Calculated properties

With DFT (r2SCAN), we obtain for 4H-ZnS (-2% uniaxial strain parallel to [1-100]) a computed band gap of 2.71 eV. In experiments on unstrained ZnS (4H, P63mc), the band gap is 3.85 eV.
With DFT-PBEsol, we obtain for the La-Cu-Ag-In compound La4CuAg2In (space group R-3m) an energy of formation of -0.26 eV per atom.
Calculations on silver tin chloride (Ag2SnCl6) (space group R-3) with r2SCAN+D3(BJ) yield a computed band gap of 2.24 eV.
With DFT-PBEsol, we obtain for magnesium zinc oxide (MgZnO2) (space group I-42d) (remark: without LO-TO splitting) a top optical phonon of 546 cm⁻¹.
Calculations on strontium oxide (SrO) (space group P63/mmc) with DFT (r2SCAN) yield a volume of 17.0 Å³ per atom. When SrO (Fm-3m) is measured, the volume is 17.19 Å³/atom (298 K, diffraction).
With AM05, we obtain for the Pt-Zn-Ag compound PtZn2Ag2 (space group Cm) a computed band gap of 0.00 eV.
Calculations on palladium gold telluride (Pd2AuTe6) (space group P-31m) with hybrid DFT (HSE06) yield a volume of 24.8 Å³ per atom.
With GW (G0W0 from r2SCAN), we obtain for Hg2TeS (space group P1) a computed smallest direct gap of 1.402 eV.
With DFT-PBEsol, we obtain for YPtPO (space group P4/nmm) an energy of formation of -1.94 eV per atom.
With DFT-PBEsol, we obtain for the Co-Zn-Ga compound Co9ZnGa2 (space group P4/mmm) ((001) in-plane biaxial strain of -1.5%) a volume of 11.0 Å³ per atom.
Calculations on SnSSe (space group Pm) with r2SCAN+D3(BJ) yield a density of 5.129 g/cm³, a mean distance to the nearest neighbour of 2.621 Å, a lattice constant a of 6.478 Å, a lattice constant b of 3.744 Å, a lattice constant c of 12.47 Å and a β of the conventional cell of 100.3 °.
Calculations on the Sr-Pd-Cu compound SrPd3Cu2 (space group P6/mmm) with DFT (r2SCAN) yield a density of states within about 0.2 eV of the Fermi level of 0.383 states/eV per atom.
Calculations on the K-Na-Bi compound K2NaBi (space group P63/mmc) with B3LYP yield a computed smallest direct gap of 0.863 eV.
Calculations on SnClI (space group Pnma) with GLLB-SC yield a computed band gap of 3.88 eV.
Calculations on tetragonal LaVO4 (space group I41/amd) (+2% uniaxial strain along [100], other dimensions held) with DFT (r2SCAN) (remark: doubtful) yield a hole mass (harmonic mean over directions) of 1.561 m_e.
With DFT (r2SCAN), we obtain for the Mn-Fe-Pd-Ni compound MnFePdNi5 (space group Amm2) a net moment of 1.36 μB per atom.
Calculations on the Co-Ru compound Co5Ru4 (space group I4/mmm) (in the unit cell of Co5Pt4) with WC yield a net moment of 0.72 μB per atom.
With HISS, we obtain for the Co-Pt compound Co2Pt (space group Cmcm) (ferromagnetic alignment) a computed band gap of 0.00 eV.
With WC, we obtain for barium rhodium tungsten oxide (BaRhWO6) (space group P312) (remark: doubtful: it includes the strain energy of another functional's geometry) an energy of formation of -1.92 eV per atom.
With BLYP, we obtain for BaBiCuS2Se (space group Cmcm) a hole mass (harmonic mean over directions) of 1.188 m_e.
Calculations on potassium manganese bismuth chloride (KMnBiCl6) (space group P312) (ferromagnetic) with LAK (remark: doubtful: it includes the strain energy of another functional's geometry) yield an energy of formation of -1.67 eV per atom.
Calculations on cerium palladium arsenide (CePdAs2) (space group P4/nmm) with PET-OMat-S (machine-learned potential) yield an elastic constant C44 of 50.75 GPa, a Poisson's ratio (Hill average) of 0.280, a longitudinal speed of sound in a polycrystal of 4.435 km/s, a transverse speed of sound in a polycrystal of 2.452 km/s and an elastic Debye temperature of 298.5 K.
Calculations on InGa3N4 (space group R3m) (+4.5% shear strain between [0001] and [1-100]) with DFT-PBEsol yield a hole mass (harmonic mean over directions) of 0.324 m_e, an energy relative to the unstrained cell of 5.708 meV/atom and a shear stress of 3.325 GPa.
With DFT-PBEsol, we obtain for the Zn-Ni compound ZnNi5 (space group P6/mmm) a computed band gap of 0.00 eV.